Y9CN5F6 in Cm, no. 8
functional: r2SCAN
atomic volume: 14 Å^3/atom

(011) Ca3MoO6 surface in P21/c, no. 14
functional: r2SCAN
surface energy σ: 1.1 J/m²

samarium borate in C2/c, no. 15
functional: HSE06
remark: 4f levels left out
calculated Eg (direct): 6.63 eV

Cd2PCl in I-42d, no. 122
functional: HSE06+D3
ΔEf: -0.5 eV/atom

DyUO4 in I41/amd, (112) surface
functional: r2SCAN
remark: 4f levels left out
valence band maximum below the vacuum level: 4.4 eV

LiAlSi3O8 in P-1, no. 2
functional: r2SCAN
magnetic moment: 0.0 Bohr magnetons per atom

EuCd7Zn8Te8Se8 in R3m
functional: r²SCAN+rVV10
remark: the magnetic order is undecided
maximum local magnetic moment: 6.80 μ_B
saturation magnetization: 0.00 T
lowest energy among non-FM spin configurations, referenced to FM: -1 meV per magnetic atom

SnV16S24 in P-1, no. 2
functional: HSE06
calculated bandgap: 0.6 eV

Pt2CuZn in P4/mmm, no. 123
functional: r2SCAN
atomic volume: 14 Å^3/atom

TaGa2 in Cmcm, no. 63
functional: r2SCAN
ΔEf: -0.2 eV/atom

(001) Ta2WMo2O14 surface in P1, no. 1
functional: band alignment in G0W0 (on r²SCAN's bands)
G0W0 ionization potential: 9.92 eV
E_vac − E_CBM (G0W0, most stable face): 5.72 eV

ordered Ge0.25Si0.75 in P-4m2, no. 115
functional: HSE06 with spin-orbit coupling
calculated bandgap: 0.9 eV

Ba2NdFeO6 in Fm-3m
functional: r²SCAN+U
shear modulus of elasticity: 69 GPa
modulus of elasticity: 178 GPa

(001) bismuthyl nitrate surface in P21/m, no. 11
functional: r²SCAN+rVV10
remark: about 1.0 eV more on a face of like energy
depth of the conduction band minimum below the vacuum level in semilocal DFT: 3.94 eV
ionization potential (semilocal DFT): 6.94 eV

Hf2Ti in P-6m2, no. 187
functional: r2SCAN
remark: the magnetic order is undecided
maximum local magnetic moment: 0.42 μ_B
saturation magnetization: 0.04 T
lowest energy among non-FM spin configurations, referenced to FM: 3 meV per magnetic atom

scandium borate in Cmcm, no. 63
functional: r2SCAN
atomic volume: 9 Å^3/atom
measured: ScBO3 (R-3c): volume 9.93 Å³/atom (diffraction)

Y2Ge3Te6 in C2/m, no. 12
functional: r²SCAN+rVV10
ΔEf: -0.7 eV/atom

Tl4Sr3O5 in C2/m, no. 12
functional: r2SCAN
calculated Eg (direct): 2.37 eV
calculated band-gap energy (incl. SOC): 2.19 eV

K2LaTh5O11N in Pm, no. 6
functional: HSE06
ΔEf: -3.3 eV/atom

CuBeGaSe3 in Cc, no. 9
functional: r²SCAN+rVV10
calculated Eg (direct): 1.34 eV

CuMgTi2O6 in P-1, no. 2
functional: r²SCAN+U
theoretical density: 4.49 g/cc
decomposition energy (negative if stable): 36 meV atom⁻¹

BiVO5 in C2/c, no. 15, element: O
functional: r2SCAN
surface oxygen vacancy formation energy: -0.12 eV

Ni3GeV4O16 in P-1, no. 2, element: O, face: (1 -1 3)
functional: r²SCAN+U
surface oxygen vacancy formation energy: -0.28 eV

GaOF in P-3
functional: HSE06
calculated Eg (direct): 5.52 eV
calculated band-gap energy (incl. SOC): 5.45 eV

(331) ordered In0.5Ga0.5As surface in F-43m, no. 216
functional: r²SCAN+rVV10
remark: may be polar
surface energy σ: 0.9 J/m²

Ga2TaSbO8 in P2/c, (010) surface
functional: the study of adsorption in HSE06 (starting from r²SCAN's structures)
adsorption energy E_ads of H2O calculated with the HSE06 hybrid functional: -0.75 eV

Al2(TeO3)3 in P63/m, no. 176
functional: HSE06
calculated Eg (direct): 4.90 eV
calculated band-gap energy (incl. SOC): 4.88 eV

Li3CdAsSe in R-3m, no. 166
functional: r²SCAN+rVV10
shear modulus of elasticity: 29 GPa
modulus of elasticity: 71 GPa

Ca4GeSi in P21/m, (100) surface
functional: r2SCAN
remark: on (100), N next to Ca, H to Ca and Si
kinetic barrier to dissociation of surface-bound NH3 with the r2SCAN meta-GGA: 0.63 eV
r²SCAN transition state energy for dissociative chemisorption of NH3: -0.21 eV

(01-15) (COS)(CO2)7 surface in R3, no. 146
functional: r²SCAN+rVV10
surface energy σ: 0.1 J/m²

TlAgW2O8 in P2/c, no. 13
functional: HSE06
calculated bandgap: 3.0 eV

AlTi15O32 in Cmmm, no. 65
functional: r²SCAN+U
ΔEf: -3.2 eV/atom